DFT results

Crystal & Space group & System & Theory & Remark & Result & measured \\
\hline
Cr$_3$HfN$_6$Ti$_2$ & P3m1 & neutral Cr monovacancy (site 1 of 3), 48-atom host supercell, chemical potentials taken from the elemental phases & GGA-PBEsol & - & defect formation energy 0.90 eV & - \\
AuAlS2 & P2/c & (110) surface, 6.3 Å film & optPBE-vdW & - & ionization energy 6.80 eV & - \\
B$_2$VW$_2$ & P4/mbm & C atom occupying a B lattice site, 1 in every 12 substituted & r²SCAN+SOC & - & D(E) averaged from about 0.4 eV below to about 0.4 eV above E$_F$ 0.435 states/eV per atom & - \\
SeV & Cmcm & Mo atom occupying a vanadium lattice site, 1 in every 16 substituted & r²SCAN & - & substitution energy E$_{sub}$ 2.48 eV & - \\
Ba$_2$GeIrPt & P4/nmm & neutral Pt monovacancy, 30-atom simulation cell & r²SCAN & - & average outward movement of the atoms coordinating the defect site 0.095 angstrom; max. displacement of host atoms 0.410 angstrom & - \\
VCr2Pt8 & Immm & - & vdW-DF2 & - & magnetization M 0.45 Bohr magnetons per atom & - \\
Au$_4$InZn$_3$ & P4/mmm & neutral Zn monovacancy (site 2 of 3), 32-atom simulation cell & DFT-LDA & - & D(E) averaged from about 0.4 eV below to about 0.4 eV above E$_F$ 0.275 states/eV per atom & - \\
hexagonal Pt$_3$U(0001) & - & 5.0 Å thick & HSE & - & D(E) averaged from about 0.2 eV below to about 0.2 eV above E$_F$ 0.396 states/eV per atom; spin polarization around the Fermi energy 4.55 %; largest local magnetic moment (spin contribution) 1.931 μ_B & - \\
FeMg$_2$O$_6$Ru & R3 & neutral Li interstitial, 40-atom simulation cell & GGA-PBEsol & doubtful & total magnetic moment per cell 9 μ_B; largest local magnetic moment (spin contribution) 3.314 μ_B & - \\
Ag$_2$CaSn$_2$ & Fmmm & - & PET-MAD-S 1.6 (machine-learned potential) & - & cell volume per atom 24.5 Å³ per atom & - \\
MgScY$_2$ & - & film with its surfaces parallel to the (110) planes, with a thickness of about 7 Å & mBEEF & - & vacuum work function 3.05 eV & - \\
Ag4TeSe2S3 & C2/m & - & HSE & doubtful: it includes the strain energy of another functional's geometry & formation energy from the elements 0.04 eV/atom & - \\
M-type LuO$_4$Ta & - & Ni atom occupying a Ta lattice site, 1 in every 4 substituted & HSE & - & a-axis lattice constant 6.742 angstrom; b 10.78 angstrom; c-axis length 4.949 angstrom; mean dopant–neighbour distance over the 4 closest atoms 1.846 angstrom; change in average atomic volume -2.106 % & - \\
Rb2P2MnS6 & P21/c & (010) surface, 6.1 Å film & GGA-PBEsol & - & magnetization M 0.45 Bohr magnetons per atom & - \\
IrPt$_8$(001) & I4/mmm & 5.8 Å thick & GGA-PBEsol & - & γ$_{surf}$ 2.30 J m-2 & - \\
Ge$_3$Si$_3$VW$_2$ & I4mm & Al atom occupying a Ge lattice site (next to 1 Ge, 4 Si, 1 V and 4 W), 1 in every 12 substituted & GGA-PBEsol & - & substitution energy E$_{sub}$ -0.21 eV & - \\
CdF$_6$MgRb$_2$(110) & Fm-3m & 9.0 Å thick & r²SCAN & - & conduction band minimum below the vacuum level 3.90 eV & - \\
Mn$_8$MoV$_6$W & Fmmm & - & PET-OMat-S (machine-learned potential) & - & K$_0$ 227 GPa & - \\
AlCMoNb & P6$_3$mc & vanadium atom occupying a Mo lattice site, 1 in every 8 substituted & r²SCAN & - & a-axis lattice constant 3.065 angstrom; c-axis length 13.58 angstrom; mean dopant–neighbour distance over the 3 closest atoms 2.034 angstrom; change in average atomic volume -0.552 % & - \\
Co$_2$Ge$_3$Ni$_4$Pt$_2$Si & I4mm & - & SOGGA & doubtful: it includes the strain energy of another functional's geometry & formation energy from the elements -0.40 eV/atom & - \\
PbN2S2 & P212121 & Se substituting for S (1-fold site), 1 in 16 & optB86b-vdW & - & computed widest gap in the density of states around E$_F$ 1.042 eV; computed occupied-unoccupied gap 1.042 eV & - \\
AgAlCd$_2$S$_4$ & I-42m & Ge atom occupying an Al lattice site, 1 in every 4 substituted & HSE & doubtful: it includes the strain energy of another functional's geometry & substitution energy E$_{sub}$ 3.45 eV & - \\
HfSiTi & P31m & neutral Hf monovacancy, 27-atom simulation cell & SCAN+rVV10 & - & D(E) averaged from about 0.4 eV below to about 0.4 eV above E$_F$ 0.734 states/eV per atom & - \\
Bi$_2$STe$_2$ & C2/m & - & r²SCAN+rVV10 & - & cell volume per atom 31.9 Å³ per atom & Bi2STe2 (R-3m): volume = 32.48 Å³/atom (diffraction) \\
Ir5Co & P-62m & (10-10) surface, 8.1 Å film & GGA-PBEsol & not the ground state & vacuum work function 5.12 eV & - \\
AgAu$_2$In & I-4m2 & - & PET-OMAD-S (machine-learned potential) & without LO-TO splitting & top zone-centre optical mode 148 cm⁻¹ & - \\
Al$_3$Au$_2$In & P-4m2 & Ge atom occupying an In lattice site, 1 in every 4 substituted & r²SCAN & - & substitution energy E$_{sub}$ 0.54 eV & - \\
Zr2ZnSi & Amm2 & - & r²SCAN & - & a-axis lattice constant 3.775 angstrom; b 3.847 angstrom; c-axis length 10.13 angstrom; volumetric mass density 6.227 g/cm³; ⟨d$_{NN}$⟩ 2.613 angstrom; shortest interatomic distance d$_{min}$ 2.441 angstrom & - \\
C$_8$CoLa$_6$Rh & P-1 & - & WC & doubtful: it includes the strain energy of another functional's geometry & formation energy from the elements -0.24 eV/atom & - \\
Cs2ReFBr5 & I4mm & (100) surface, 3.7 Å film & HSE & not the ground state & magnetization M 0.33 Bohr magnetons per atom & - \\
Ga$_3$InSe$_3$Te & Cm & two-dimensional (2D) nanosheet, number of layers: 1 & SCAN+rVV10 & doubtful: it includes the strain energy of another functional's geometry & formation energy from the elements -0.45 eV/atom & - \\
Cu2CdGeSe2Te2 & C2 & Fe substituting for Ge, 1 in 4 & r²SCAN & - & a-axis lattice constant 12.95 angstrom; b 5.952 angstrom; c-axis length 5.955 angstrom; mean dopant–neighbour distance over the 4 closest atoms 2.486 angstrom; change in average atomic volume -0.569 % & - \\